First-principles data

V₂Ru₂Co₃Pt (Fmmm, No. 69)
functional: r²SCAN
cell volume per atom: 12.2 A^3/atom

YLiO₂ (R-3m, No. 166)
functional: r²SCAN
cell volume per atom: 15.0 A^3/atom
expt.: YLiO2 (P21/c): volume 12.87 Å³/atom (diffraction)

CuY₃N (Pm-3m, No. 221)
functional: PBEsol
cell volume per atom: 20.6 A^3/atom

Ta₂PtAl₃ (P6₃/mmc, No. 194)
functional: mBEEF
cell volume per atom: 15.1 A^3/atom

CsLiMgS2 (I-4m2)
functional: r²SCAN
cell volume per atom: 24.9 A^3/atom

NiO (R-3m)
functional: rigid-ion Morse (force field)
cell volume per atom: 9.2 A^3/atom
expt.: NiO (Fm-3m): volume 9.08 Å³/atom (diffraction)

CdHg2Zn3Te6 (P3m1)
functional: PBEsol+U
cell volume per atom: 31.0 A^3/atom

Zr₃Cu₄Si₂ (P-62m, No. 189)
functional: r²SCAN
cell volume per atom: 15.4 A^3/atom
expt.: volume 15.55 Å³/atom (diffraction)